Crystal & Symmetry & Functional & Average volume per atom [Å³/atom] & experiment \\
\hline
Fe2MnGa & P4/mmm & DFT-r2SCAN & 13 & - \\
GeSi₉ & R3m, No. 160 & HSE06+D3 & 20 & - \\
Cu₇Ta₂Nb₃VO₁₈ & C2/m, No. 12 & DFT-r2SCAN & 13 & - \\
BeSiO₃ & Ibam, No. 72 & DFT-r2SCAN & 11 & - \\
BeZnGe2As4 & Pc & DFT-r2SCAN & 21 & - \\
Mg₂CdAs₂ & Ibca, No. 73 & DFT-r2SCAN & 24 & - \\
Na₃LiBa₄Te₄F₄ & P-42m, No. 111 & r2SCAN+rVV10 & 26 & - \\
Mg₅Nb₄O₁₅ & P1, No. 1 & DFT-r2SCAN & 11 & - \\
calcite-type InBO₃ & - & DFT-HSE06 & 10 & volume = 10.36 Å³/atom (296 K, diffraction) \\
CoRuAs₂ & Pmn2₁, No. 31 & DFT-r2SCAN & 14 & - \\
A15 Zr₃Hg & - & DFT-r2SCAN & 22 & volume = 21.48 Å³/atom (diffraction) \\
Ni₃Ge₂ & P6₃/m, No. 176 & DFT-r2SCAN & 13 & - \\
Lu₂O₂S & P-3m1, No. 164 & r2SCAN+rVV10 & 15 & - \\
Pd5Bi2Te2 & P-6m2 & r2SCAN+rVV10 & 21 & - \\
Y₂Zn₂S₅ & P-4m2, No. 115 & DFT-r2SCAN & 21 & - \\
CuGe₂BP₄ & I-4, No. 82 & r2SCAN+rVV10 & 17 & - \\
NiPd3GeSb3 & Pm & DFT-r2SCAN & 19 & - \\
TiCuGe & P4/nmm, No. 129 & DFT-r2SCAN & 14 & - \\
CuSc₂GaO₅ & P-6m2, No. 187 & DFT-r2SCAN & 12 & - \\
LiY2Br3 & I4/mmm & DFT-r2SCAN & 27 & - \\
BaFe2Co & Cmcm & DFT-r2SCAN & 23 & - \\
Li₂BeSiC₂ & I-42d, No. 122 & DFT-r2SCAN & 8 & - \\
Cu₁₇O₁₈ & P-1, No. 2 & r2SCAN+U+rVV10 & 10 & - \\
Fe3Co4Al & R-3m & DFT-r2SCAN & 11 & - \\